Q: What does r²SCAN give for Br1 K1 O3 (R3m) (+2.4% biaxial strain in the (0001) plane) (remark: doubtful)?
A: The reciprocal of the direction-averaged inverse hole effective mass is 2.733 m_0.

Q: What does GGA-PBE give for B2 RhY (Pm-3m) (remark: doubtful)?
A: The density of states N(E) averaged over approximately EF ± 0.2 eV is 0.407 states/eV per atom and the mean Fermi velocity ⟨vF⟩ is 3.820 10⁵ m/s.

Q: What does CHGNet 0.3.0 (machine-learned potential) give for Ag (Fm-3m) (-1.5% biaxial strain in the (001) plane)?
A: The strain energy is 1.165 meV atom⁻¹ and the average in-plane normal stress (+ tensile, − compressive) is -0.793 GPa.

Task: estimate the LDA result for Cu2 Pt1 (Immm).
Answer: calculated band gap 0.00 eV

Task: estimate the GGA-PBEsol result for β-silicon carbide (-3% uniaxial strain along [001]).
Answer: atomic volume 10.3 Å3/atom
In experiments on unstrained SiC (F-43m), the volume is 10.35 Å³/atom (diffraction).

Task: estimate the GGA-PBEsol result for K4HI3 (Pm-3m) (remark: doubtful).
Answer: reciprocal of the direction-averaged inverse hole effective mass 4.907 m_0

Task: estimate the GFN1-xTB (tight binding) result for ordered Si0.5Ge0.5 (P-3m1) (+2% biaxial strain in the (0001) plane).
Answer: atomic volume 23.8 Å3/atom

Q: What does GGA-PBEsol give for marcasite-type RuAs2 (Pnnm) (-2.25% biaxial strain in the (100) plane) (remark: without LO-TO splitting)?
A: The maximum zone-center phonon frequency (no LO-TO splitting) is 318 1/cm.